Computed values

Rh<sub>2</sub>BaGeAs (I4mm, No. 107), (001) biaxial strain, ε = +1.5%; MACE-MPA-0 (machine-learned potential); strain energy per atom 3.318 meV per atom; average in-plane stress (σ<sub>xx</sub> + σ<sub>yy</sub>)/2 (tensile > 0) 1.577 GPa
AlIrTaLi (F-43m, No. 216); HSE06 hybrid DFT (remark: doubtful: it includes the strain energy of another functional's geometry); E<sub>f</sub> -0.84 eV per atom
Pt2SSeTe2 (R3m); DFT-LDA; N(E) within ~0.2 eV of E<sub>F</sub> 0.672 states/eV per atom
SnInAgO<sub>4</sub> (I-4, No. 82); DFT (PBEsol) (remark: without LO-TO splitting); highest optical phonon frequency at Γ 685 cm⁻¹
Mg2Sb3As (C2); HSE06 hybrid DFT; As–neighbour distance averaged over the 4 closest atoms 2.661 Å; Sb–neighbour distance averaged over the 4 closest atoms 2.827 Å
LuBrI<sub>2</sub> (P2<sub>1</sub>/m, No. 11), with the lattice vectors of LaBrI<sub>2</sub>; HSE06 hybrid DFT; calculated band gap 2.88 eV
GaCoHfMg (F-43m, No. 216); HSE06 hybrid DFT (remark: doubtful: a missing or small moment may come from starting with too little spin, or none); E<sub>f</sub> -0.03 eV per atom
InLa<sub>3</sub>Mg<sub>2</sub> (P4/mmm, No. 123); DFT (PBEsol); electrical resistivity at 300 K 94.9 μΩ-cm
AlSc<sub>2</sub>N<sub>3</sub> (Immm, No. 71), -1% strain applied along the [001] axis; HSE06 hybrid DFT; calculated minimum direct band gap 2.893 eV; strain energy per atom 1.525 meV per atom; uniaxial stress (+ tensile, − compressive) -4.553 GPa
Al<sub>3</sub>CdN (Pm-3m, No. 221); HSE06 hybrid DFT; E<sub>f</sub> 0.19 eV per atom
In5Al2As4Bi3 (R3m); r²SCAN+D3(BJ); volume 30.3 Å³ per atom
Ag<sub>2</sub>YMg (Fm-3m, No. 225); r2SCAN meta-GGA; ρ 6.477 g/cc; average distance from each atom to its closest neighbor 3.014 Å; a-axis lattice constant 6.961 Å; average distance from the Ag site to its 8 nearest neighbors 3.014 Å
Ti<sub>2</sub>SiN (R-3m, No. 166); r2SCAN meta-GGA; ρ 4.574 g/cc; average distance from each atom to its closest neighbor 2.233 Å; a-axis lattice constant 2.980 Å; length of lattice vector c 19.52 Å; average distance from the Si site to its 12 nearest neighbors 2.846 Å
HfSnO<sub>3</sub> (R3m, No. 160); SG4; calculated band gap 2.57 eV
NbCuO<sub>3</sub> (C2/m, No. 12); DD-RSH-CAM; calculated minimum direct band gap 3.111 eV; vs expt.: smallest direct gap = 2.09 eV (powder, diffuse reflectance)
vacancy-ordered double perovskite ZrCs<sub>2</sub>Br<sub>6</sub>; PET-OMat-S (machine-learned potential); bulk modulus 8 GPa